First-principles data

NiAs-type PtSn in #194
functional: LDA
atomic volume: 19.5 Å³/atom
experiment: volume 19.91 Å³/atom (diffraction)

B3As2Sb in P3m1, -2.25% biaxial strain in the (10-10) plane
functional: GW (G₀W₀@r2SCAN)
calculated lowest direct bandgap: 2.212 eV

BaPbS2 in #6
functional: r²SCAN
average distance from the Pb site to its 3 nearest neighbors: 2.814 angstrom

Mg2PdO4 in #65
functional: LDA
remark: without LO-TO splitting
highest phonon wavenumber at q = 0 (without LO–TO splitting): 614 cm-1

Ca2HfVSb4 in #10, at the lattice parameters of Ca2HfZrSb4
functional: rVV10
electronic density of states near the Fermi level (within about 0.2 eV): 0.600 states/eV per atom
spin polarization P close to the Fermi level: 60.43 %
largest on-site spin moment: 1.785 Bohr magnetons

Y4Rh4PbSi3 in I4mm
functional: r²SCAN
atomic volume: 19.9 Å³/atom

Ir3PtCu4 in #123
functional: PET-OMAD-S (machine-learned potential)
single-crystal elastic constant C44: 96.63 GPa
VRH Poisson's ratio: 0.341
polycrystalline longitudinal sound velocity: 4.494 km s⁻¹
polycrystalline transverse sound velocity: 2.210 km s⁻¹
θD from elastic constants: 314.7 K

Ag2CdVTe4 in #121, -1.5% strain applied along the [001] axis
functional: PBEsol
softest optical mode frequency at q = 0 (negative if unstable): 29.29 cm-1

L12 Ni3In
functional: PBEsol
electronic density of states near the Fermi level (within about 0.4 eV): 1.138 states/eV per atom
spin polarization P close to the Fermi level: -27.83 %
largest on-site spin moment: 0.246 Bohr magnetons

TaNi2Si2 in Fmmm
functional: HSEsol
atomic volume: 12.3 Å³/atom

Cu2CdGeTe4 in I-42m
functional: GW (G₀W₀@r2SCAN)
calculated VBM–CBM gap: 0.36 eV

InGa6As5Sb2 in #44, +2% (001) biaxial strain
functional: PET-OMAD-S (machine-learned potential)
atomic volume: 25.5 Å³/atom

Sn3Si4 in #166
functional: r²SCAN
softest optical mode frequency at q = 0 (negative if unstable): 34.07 cm-1
lattice thermal conductivity (κxx + κyy + κzz)/3 at 300 K: 39.83 W m⁻¹ K⁻¹
lattice contribution to the thermal conductivity normal to the c axis at 300 K: 45.46 W m⁻¹ K⁻¹
lattice thermal conductivity κL along c at 300 K: 28.55 W m⁻¹ K⁻¹
isotropic average of the lattice thermal conductivity tensor at 300 K in the absence of isotopic disorder: 45.68 W m⁻¹ K⁻¹

B2 CoGa, +2% strain applied along the [001] axis
functional: PBEsol
strain energy Es: 1.046 meV per atom
uniaxial stress (tension positive): 1.255 GPa

ZnSc2SnN4 in #82
functional: PBEsol
softest optical mode frequency at q = 0 (negative if unstable): 151.6 cm-1

BaCa8AsP5 in #1
functional: HSE06
calculated VBM–CBM gap: 2.11 eV

Sr3V2O8 in R-3m, +1.5% biaxial strain in the (10-10) plane
functional: r²SCAN
remark: without LO-TO splitting
highest phonon wavenumber at q = 0 (without LO–TO splitting): 886 cm-1

B2 PdCu in #221
functional: PET-OMAD-S (machine-learned potential)
atomic volume: 13.0 Å³/atom
experiment: volume 13.34 Å³/atom (diffraction)

ordered Ge0.7Si0.3 in #160, +2.4% (11-20) biaxial strain
functional: r²SCAN
strain energy Es: 14.15 meV per atom
avg. in-plane stress (+ = tension): 4.150 GPa

LaTaO4 in #36, -3.6% (010) biaxial strain
functional: LDA
calculated lowest direct bandgap: 3.848 eV

ordered Cd0.5Hg0.5O in #166
functional: HSE06
calculated lowest direct bandgap: 2.016 eV

MnCaSe2 in R-3m
functional: HSE06
remark: not the ground state
calculated VBM–CBM gap: 2.04 eV

ordered Mo0.75W0.25 in #225
functional: LDA
softest optical mode frequency at q = 0 (negative if unstable): 175.3 cm-1

Ta5Au in #10
functional: HSEsol
electronic density of states near the Fermi level (within about 0.4 eV): 0.726 states/eV per atom